Simulation summary

AlBN₂ in Cm, #8, under biaxial strain of +1% in the (010) plane by HSE12 -> computed energy gap 3.9 eV
15R-ZnS in R3m, #160, +2.4% uniaxial deformation along [112̄0] by GW (G0W0@r2SCAN) -> computed energy gap 3.5 eV [observed: unstrained ZnS (phase not stated): band gap = 3.6 eV (bulk)]
ZnPb₂SSe₂ in P3m1, #156 by M06-SX -> computed energy gap 1.2 eV
Zr₂TaTe₆ in P3̄m1, #164 by HISS+SOC -> computed energy gap 0.0 eV
SnSi₅C₆ in P3m1, #156, under biaxial strain of -2.4% in the (0001) plane by DFT-LDA -> computed energy gap 0.5 eV
ordered CdS₀.₅Se₀.₅ in I4₁/amd, #141, under biaxial strain of -1.5% in the (001) plane by DFT-LDA -> computed energy gap 0.0 eV
MoLuO₄Cl in P1̄, #2 by HSE -> computed energy gap 4.1 eV
MoP₂ in Cmc2₁, #36, +2% biaxial strain in (100), no Poisson relaxation by r²SCAN -> computed energy gap 0.0 eV [observed: unstrained MoP2 (orthorhombic Cmc21): band gap = 0 eV (metallic, no gap)]